cotunnite-type barium chloride, (001) surface, 4.7 Å thin film
functional: DFT-PBEsol
average distance from each atom to its closest neighbor: 3.011 Å
slab thickness between the outermost nuclei: 3.123 Å
closest atom–atom distance: 3.003 Å

AsP, neutral As-on-P antisite (site 3 of 3) in a sheet, simulation box of 36 atoms
functional: DFT-PBEsol
electron affinity: 4.0 eV

ordered TaAs0.5P0.5 (Imm2, #44)
functional: SevenNet-l3i5 (machine-learned potential)
wavenumber of the lowest-lying optical phonon at the Brillouin zone centre (negative if imaginary): 102.9 1/cm

BiBr3 (P-31m), sheet, 2 layers
functional: PBE+D3
electron affinity: 4.4 eV

BiSb5Te9 (Cm, #8), sheet, thickness of 2 layers
functional: r2SCAN+D4
ionization energy: 4.9 eV

AlB3P2As2 (R3m, #160), Ge replacing As (3-fold site), 1 out of 8
functional: DFT-PBEsol
remark: doubtful: it includes the strain energy of another functional's geometry
ΔE_sub: 0.5 eV

iridium, (001) surface, 11.5 Å thin film
functional: DFT (r2SCAN)
near-Fermi-level density of states (DOS, window half-width ≈ 0.2 eV): 0.892 states/eV per atom

tetragonal BaO2 (I4/mmm), (001) surface, 10.3 Å film
functional: DFT (r2SCAN)
ionization energy: 4.6 eV

manganese monogermanide (P213, #198), (001) surface, 4.6 Å thin film
functional: RPBE
remark: doubtful: it includes the strain energy of another functional's geometry
γ_surf: 0.9 J/m²

AlB2-type TiB2 (P6/mmm)
functional: DFT-PBEsol
volume per atom: 8 Å³ per atom
measured: volume 8.59 Å³/atom (diffraction)

LiAgSe (P21, #4)
functional: DFT-PBE
remark: doubtful: it includes the strain energy of another functional's geometry
formation energy from the elements: -0.6 eV atom⁻¹

tetragonal molybdenum disilicide, (001) surface, 15.7 Å thin film
functional: DFT (LDA)
calculated band gap: 0.0 eV

TaNbCN (P3m1, #156), S replacing C, 1 out of 9
functional: DFT (r2SCAN)
near-Fermi-level density of states (DOS, window half-width ≈ 0.4 eV): 0.447 states/eV per atom

TlScS2 (P63/mmc), Sn substituting for Sc, under +1% of biaxial strain in the (0001) plane, 1 in 8
functional: DFT (r2SCAN)
remark: doubtful: the moment doesn't fit the electron count, so bands are partly filled on this k-mesh
cell spin magnetic moment: 0.777 μB
max. atomic spin moment m_s: 0.132 μB

wurtzite germanium carbide (P63mc, #186), (10-10) surface, 16.9 Å slab, dangling bonds saturated with H
functional: DFT (r2SCAN)
ionization energy: 4.4 eV

sodium chloride, neutral Cl vacancy, in the sodium-rich limit, using a cell of 32 atoms
functional: MACE-MPA-0 (machine-learned potential)
formation enthalpy: -0.2 eV

Ti3CN2 (I4/mmm, #139)
functional: DFT (r2SCAN)
a: 3.014 Å
c-axis length: 12.85 Å

rock-salt TiN (Fm-3m)
functional: DFT-PBE
volume per atom: 10 Å³ per atom
measured: volume 9.49 Å³/atom (diffraction)

YGaPb (P-62m, #189), (10-10) surface, 19.9 Å thin film
functional: DFT (LDA)
work function: 3.4 eV

MgCaO2 (R-3m, #166)
functional: DFT-PBEsol
formation energy from the elements: -2.8 eV atom⁻¹

Cd3ZnS2Se2 (Cm, #8), (010) surface, 8.4 Å thin film
functional: DFT (LDA)
electron affinity: 4.5 eV

HfO2 (Pca21)
functional: MACE-MPA-0 (machine-learned potential)
volume per atom: 11 Å³ per atom
measured: HfO2 (P21/c): volume 11.53 Å³/atom (diffraction)

Ru3Ni (Cmc21, #36), (110) surface, 4.5 Å thin film
functional: DFT-PBE
γ_surf: 3.0 J/m²

CrMnAs2 (Pmc21, #26), (010) surface, 18.2 Å thin film
functional: DFT-PBEsol
γ_surf: 2.3 J/m²

ZrTiSe4 (P2/m), sheet, 2 layers
functional: r2SCAN+D3(BJ)
remark: doubtful
near-Fermi-level density of states (DOS, window half-width ≈ 0.2 eV): 0.106 states/eV per atom

HfGeSn2O8 (I-4m2, #119)
functional: DFT-PBEsol
direction-averaged hole mass m_h (harmonic mean): 1.545 m_e

ordered HgS0.5Te0.5 (R3m, #160), (11-20) surface, 8.8 Å thin film
functional: AM05
ionization energy: 5.1 eV

MnNiTe2 (P-3m1, #164), (10-10) surface, 13.9 Å thin film
functional: DFT-PBE
remark: doubtful: it includes the strain energy of another functional's geometry
γ_surf: 0.3 J/m²

InGaBi2 (P42/nmc), (001) surface, 14.8 Å film
functional: DFT-PBE
remark: doubtful
near-Fermi-level density of states (DOS, window half-width ≈ 0.2 eV): 0.359 states/eV per atom

Ta4Nb2CN5 (Pm, #6), neutral N vacancy (site 3 of 5), supercell size: 24 atoms, reference: pure elements
functional: DFT-PBE
formation enthalpy: 3.0 eV

InGa2N3 (Cmc21, #36), (100) surface, 5.0 Å thin film
functional: PET-OMAD-S (machine-learned potential)
γ_surf: 1.7 J/m²

diamond cubic Si (Fd-3m), (111) surface, 18.8 Å film, hydrogen-capped
functional: HSEsol
ionization energy: 5.1 eV